First-principles data

Within PBE, Au2GaAl3 (space group Pmmm) is found to have an average DOS within approximately ±0.2 eV of the Fermi level of 0.390 states/eV per atom. Within PBE+SOC, Si₃CGe₂ (space group Imm2, orthorhombic) (ε_biax = +4.5% in the (001) plane, all other strains zero) is found to have an average DOS within approximately ±0.2 eV of the Fermi level of 0.077 states/eV per atom. Ti3W3Ir2 (space group Pmm2) (+2.4% biaxial strain in the (001) plane, other dimensions held) was studied in PBEsol, where its average DOS within approximately ±0.2 eV of the Fermi level equals 0.651 states/eV per atom, its E_strained − E_unstrained equals 32.13 meV per atom and its mean biaxial stress (tension positive) equals 13.66 GPa. Within PBEsol, SnPd₃ (space group Pm3̄m, cubic) (at the lattice parameters of CoPd₃) (remark: doubtful) is found to have an average DOS within approximately ±0.2 eV of the Fermi level of 0.235 states/eV per atom. B2 nickel monoaluminide (space group Pm3̄m, cubic) was studied in PBEsol, where its average DOS within approximately ±0.2 eV of the Fermi level equals 0.407 states/eV per atom and its mean Fermi velocity ⟨vF⟩ equals 7.473 10⁵ m/s. NiHgAl4 (space group R-3m) (-2% biaxial strain in the (0001) plane) was studied in PBEsol, where its average DOS within approximately ±0.2 eV of the Fermi level equals 0.305 states/eV per atom, its E_strained − E_unstrained equals 6.523 meV per atom and its mean biaxial stress (tension positive) equals -3.039 GPa. InAl3C3 (space group P-6m2) (+1% uniaxial strain along [0001]) was studied in r2SCAN, where its average DOS within approximately ±0.2 eV of the Fermi level equals 0.226 states/eV per atom. Within LAK, AuZn₂ (space group I4/mmm, tetragonal) is found to have an average DOS within approximately ±0.2 eV of the Fermi level of 0.244 states/eV per atom and a mean Fermi velocity ⟨vF⟩ of 12.50 10⁵ m/s. Ga₂Al₂N₃As (space group P3m1, trigonal) (sheared by +3.6% between the [0001] and [11̄00] axes) was studied in SCAN (remark: doubtful: the average over energy may be far from the value at the Fermi level itself, and can even change the other way), where its average DOS within approximately ±0.2 eV of the Fermi level equals 0.100 states/eV per atom. CrNiAs (space group P6̄2m, hexagonal) (sheared by +2.25% between the [112̄0] and [11̄00] axes) was studied in revPBE, where its average DOS within approximately ±0.2 eV of the Fermi level equals 0.358 states/eV per atom, its spin polarization near EF equals 13.03 %, its largest local spin magnetic moment μ_spin equals 3.400 μ_B, its E_strained − E_unstrained equals 1.267 meV per atom and its shear component of the stress tensor equals 1.281 GPa. In experiments on unstrained CrNiAs (P-62m), the ordered moment is 1.25 μB (powder, for Cr, neutron diffraction). Within PBE, LiPd₄CuAl₂ (space group R3̄m, rhombohedral) is found to have an average DOS within approximately ±0.2 eV of the Fermi level of 0.410 states/eV per atom. Within PBE, MnVC₂ (space group Amm2, orthorhombic) is found to have an average DOS within approximately ±0.2 eV of the Fermi level of 0.673 states/eV per atom, a mean Fermi velocity ⟨vF⟩ of 2.928 10⁵ m/s, a spin polarization near EF of -25.29 % and a largest local spin magnetic moment μ_spin of 0.648 μ_B. IrPdNiSi₆ (space group Imm2, orthorhombic) was studied in r2SCAN+rVV10, where its average DOS within approximately ±0.2 eV of the Fermi level equals 0.162 states/eV per atom. CoNi₂Cu (space group P4mm, tetragonal) was studied in PBEsol, where its average DOS within approximately ±0.2 eV of the Fermi level equals 1.105 states/eV per atom, its mean Fermi velocity ⟨vF⟩ equals 2.605 10⁵ m/s, its spin polarization near EF equals -67.75 % and its largest local spin magnetic moment μ_spin equals 1.788 μ_B. ZrAg5 (space group F-43m) was studied in PBE, where its average DOS within approximately ±0.2 eV of the Fermi level equals 0.651 states/eV per atom. Within r2SCAN, L21 Ni₂MnGa (uniaxially strained by +1.5% along [111]) is found to have an average DOS within approximately ±0.2 eV of the Fermi level of 0.682 states/eV per atom, a mean Fermi velocity ⟨vF⟩ of 4.319 10⁵ m/s, a spin polarization near EF of -48.42 % and a largest local spin magnetic moment μ_spin of 3.708 μ_B. Experiment gives unstrained Ni2MnGa (L2_1, Fm-3m) an ordered moment of 2.74 μB (for Mn, extrapolated to 0 K, polarised neutron scattering). Pt₃Cd₃Ga₂ (space group Pmm2, orthorhombic) was studied in r2SCAN, where its average DOS within approximately ±0.2 eV of the Fermi level equals 0.298 states/eV per atom. Within PW91, NaSn3 (space group Pm-3m) (-2.4% uniaxial strain along [001]) is found to have an average DOS within approximately ±0.2 eV of the Fermi level of 0.431 states/eV per atom. Ir2Cu (space group I4/mcm) was studied in PBE, where its average DOS within approximately ±0.2 eV of the Fermi level equals 1.387 states/eV per atom. Nb2CAs MAX phase (space group P63/mmc) (+0.75% biaxial strain in the (0001) plane) was studied in r2SCAN, where its average DOS within approximately ±0.2 eV of the Fermi level equals 0.317 states/eV per atom, its E_strained − E_unstrained equals 1.625 meV per atom and its mean biaxial stress (tension positive) equals 2.607 GPa. Ta₄OsFe₂Ir (space group R3̄m, rhombohedral) was studied in PBE, where its average DOS within approximately ±0.2 eV of the Fermi level equals 0.830 states/eV per atom, its spin polarization near EF equals 28.26 % and its largest local spin magnetic moment μ_spin equals 1.803 μ_B. ZrTaNbN₃ (space group Imm2, orthorhombic) ((001)-plane biaxial strain: +1.2%) was studied in LDA, where its average DOS within approximately ±0.2 eV of the Fermi level equals 0.408 states/eV per atom, its E_strained − E_unstrained equals 5.107 meV per atom and its mean biaxial stress (tension positive) equals 6.228 GPa. Within PBE, PtCdC₂ (space group P4/nmm, tetragonal) (under 10 GPa) is found to have an average DOS within approximately ±0.2 eV of the Fermi level of 0.076 states/eV per atom. Within AM05, CoPd (space group R3̄m, rhombohedral) is found to have an average DOS within approximately ±0.2 eV of the Fermi level of 1.182 states/eV per atom, a mean Fermi velocity ⟨vF⟩ of 3.334 10⁵ m/s, a spin polarization near EF of -75.32 % and a largest local spin magnetic moment μ_spin of 1.907 μ_B. Measurements on Co0.5Pd0.5 (alloy, Fm-3m) find an ordered moment of 1.97 μB (for Co, magnetic diffuse neutron scattering). β-Ti₃Au (space group Pm3̄n, cubic) was studied in vdW-DF-C09, where its average DOS within approximately ±0.2 eV of the Fermi level equals 0.957 states/eV per atom. Within PBE, Ni3Pt (space group Pm-3m) (on the lattice of Ni3Fe) is found to have an average DOS within approximately ±0.2 eV of the Fermi level of 1.513 states/eV per atom, a spin polarization near EF of -55.09 % and a largest local spin magnetic moment μ_spin of 0.578 μ_B. LaPdRuSn₂ (space group I4̄m2, tetragonal) (uniaxially strained by +1.6% along [001]) was studied in PBEsol, where its average DOS within approximately ±0.2 eV of the Fermi level equals 0.592 states/eV per atom, its E_strained − E_unstrained equals 1.459 meV per atom and its σ_uniaxial (tensile > 0) equals 1.444 GPa. Within revPBE, TiTaO₄ (space group I4̄m2, tetragonal) (under uniaxial strain of +2% in the [100] direction, other dimensions fixed) is found to have an average DOS within approximately ±0.2 eV of the Fermi level of 0.638 states/eV per atom, a spin polarization near EF of 88.76 % and a largest local spin magnetic moment μ_spin of 0.702 μ_B. Within PBE+D3(BJ), GaNbSe₄ (space group P2/m, monoclinic) (ε_biax = +1.6% in the (100) plane, all other strains zero) is found to have an average DOS within approximately ±0.2 eV of the Fermi level of 0.360 states/eV per atom, an E_strained − E_unstrained of 3.896 meV per atom and a mean biaxial stress (tension positive) of 1.839 GPa. titanium monosilicide (TiSi) (space group Cmmm, orthorhombic) (uniaxially strained by -1% along [100]) was studied in PBE, where its average DOS within approximately ±0.2 eV of the Fermi level equals 0.579 states/eV per atom, its E_strained − E_unstrained equals 0.514 meV per atom and its σ_uniaxial (tensile > 0) equals -1.123 GPa. Within LDA (VWN), δ′-NbN (space group P63/mmc) is found to have an average DOS within approximately ±0.2 eV of the Fermi level of 0.211 states/eV per atom. Within r2SCAN, PtCu (space group P4mm) (-4.5% uniaxial strain along [100]) is found to have an average DOS within approximately ±0.2 eV of the Fermi level of 0.659 states/eV per atom.